{"compound": "HfCuSn intermetallic", "space_group": "No. 186", "system": "uniaxial strain ε = +1% along [11̄00]", "method": "SCAN+rVV10", "density of states within about 0.2 eV of the Fermi level [states/eV per atom]": 0.347}
{"compound": "MgYCu₂Ga₂ intermetallic", "space_group": "No. 164", "method": "rev-vdW-DF2", "density of states within about 0.2 eV of the Fermi level [states/eV per atom]": 0.508}
{"compound": "zinc blende ZnSe", "space_group": "No. 216", "system": "uniaxial strain ε = -1.5% along [001]", "method": "PBEsol", "energy relative to the unstrained cell [meV/atom]": 0.763, "uniaxial stress, positive in tension [GPa]": -0.716}
{"compound": "GaAsSe₃Te", "space_group": "No. 1", "method": "r2SCAN", "volume [Å³ per atom]": 33}
{"compound": "In4PN2Sb", "space_group": "P-4m2", "method": "r2SCAN", "energy of formation [eV per atom]": 0.1}
{"compound": "Rh2NiCu4", "space_group": "I4/mmm", "method": "r2SCAN", "energy of formation [eV per atom]": 0.3}
{"compound": "Mg₂Pd₃Ga intermetallic", "space_group": "No. 164", "system": "lattice parameters set to Mg₂Pd₃Sn values", "method": "r2SCAN-L", "density of states within about 0.2 eV of the Fermi level [states/eV per atom]": 0.415}
{"compound": "10H-zinc sulfide", "space_group": "No. 186", "system": "(112̄0) in-plane biaxial strain of -0.75%", "method": "PBEsol", "remark": "without LO-TO splitting", "top optical phonon [cm⁻¹]": 343, "experimental value": "unstrained ZnS (F-43m): highest zone-centre phonon 277 cm⁻¹ (Raman scattering at room temperature)"}
{"compound": "Rb₂ScInI₂Br₄", "space_group": "No. 2", "method": "PBEsol", "energy of formation [eV per atom]": -1.6}
{"compound": "MgBePb2P4", "space_group": "I-4", "method": "r2SCAN", "volume [Å³ per atom]": 24}
{"compound": "ordered Sn₀.₄Si₀.₆", "space_group": "No. 166", "method": "HSE06", "calculated band gap [eV]": 0.4}
{"compound": "gallium carbide (Ga₂C)", "space_group": "No. 164", "system": "lattice parameters set to Al₂C values", "method": "HSE06", "calculated band gap [eV]": 0.0}
{"compound": "HfFeIrGa intermetallic", "space_group": "No. 216", "method": "PBEsol", "remark": "without LO-TO splitting", "top optical phonon [cm⁻¹]": 224}
{"compound": "Sc₄SbTe₄", "space_group": "No. 12", "method": "PET-MAD-S 1.6 (machine-learned potential)", "volume [Å³ per atom]": 28}
{"compound": "TiPdCoGa intermetallic", "space_group": "No. 216", "method": "HSE06", "energy of formation [eV per atom]": -0.7}
{"compound": "CaCdF4", "space_group": "I41/amd", "method": "WC", "energy of formation [eV per atom]": -3.3}
{"compound": "yttrium cobalt phosphide (YCo₂P₂)", "space_group": "No. 139", "system": "(100) in-plane biaxial strain of -1.6%", "method": "OFR2", "calculated band gap [eV]": 0.0}
{"compound": "Ca₂Si₃GeO₁₀", "space_group": "No. 2", "method": "PBEsol+D3", "calculated smallest direct gap [eV]": 4.350}
{"compound": "lead tin cadmium telluride (Pb₃Sn₂CdTe₆)", "space_group": "No. 12", "method": "MS2", "remark": "doubtful: the gap is so narrow that the bands may be crossed or inverted", "calculated smallest direct gap [eV]": 0.580}
{"compound": "SrCa₂SSe₂", "space_group": "No. 71", "method": "PBEsol", "highest zone-centre vibration of the computed cell [cm⁻¹]": 233.3, "energy of mixing from Sr3SSe2 and Ca3SSe2 in the Immm structure [meV/atom]": 12.80}
{"compound": "Sc₃HF₂Br₃I₃", "space_group": "No. 8", "method": "r2SCAN+D3(BJ)", "remark": "doubtful", "mean electron mass [electron masses]": 1.19}
{"compound": "SrYGa2", "space_group": "Amm2", "system": "on the lattice of SrCaGa2", "method": "optB88-vdW", "density of states within about 0.2 eV of the Fermi level [states/eV per atom]": 0.786, "mean Fermi velocity [10⁵ m/s]": 3.071}
{"compound": "rubidium bismuth telluride (RbBiTe₂)", "space_group": "No. 166", "method": "B3LYP", "calculated band gap [eV]": 2.0}
{"compound": "ordered Ba₀.₅Ca₀.₅Si₂", "space_group": "No. 164", "method": "PET-OMat-S (machine-learned potential)", "energy of formation [eV per atom]": -0.3}
{"compound": "Hg5Se4Te", "space_group": "R3m", "method": "r2SCAN+SOC", "energy of formation [eV per atom]": -0.3}
{"compound": "lutetium cobalt carbide (LuCoC₂)", "space_group": "No. 38", "method": "r2SCAN", "volume [Å³ per atom]": 11}
{"compound": "Zr4N3", "space_group": "I4/mmm", "method": "r2SCAN", "energy of formation [eV per atom]": -1.7}
{"compound": "sodium potassium iodide (NaK₂I₃)", "space_group": "No. 164", "method": "vdW-DF2", "hole mass (harmonic mean over directions) [m_e]": 1.020, "shear modulus (Hill average) [GPa]": 6.96, "Young's modulus (Hill average) [GPa]": 17.89, "elastic constant C11 [GPa]": 21.60, "elastic constant C12 [GPa]": 8.78}
{"compound": "magnesium cadmium zinc selenide (MgCd₂ZnSe₄)", "space_group": "No. 8", "method": "LDA", "hole mass (harmonic mean over directions) [m_e]": 0.242, "energy of mixing from Cd3ZnSe4 and Mg3ZnSe4 in the Cm structure [meV/atom]": 3.810}
{"compound": "In₆N₃PAs₂", "space_group": "No. 157", "system": "under an applied pressure of 4 GPa", "method": "HSE06", "volume [Å³ per atom]": 20}
{"compound": "cesium cadmium antimonide (CsCdSb)", "space_group": "No. 194", "method": "PBEsol", "bulk modulus [GPa]": 23}
{"compound": "VNbMoP3", "space_group": "R3", "system": "-0.8% biaxial strain in the (0001) plane", "method": "SevenNet-0 (machine-learned potential)", "remark": "without LO-TO splitting", "top optical phonon [cm⁻¹]": 329}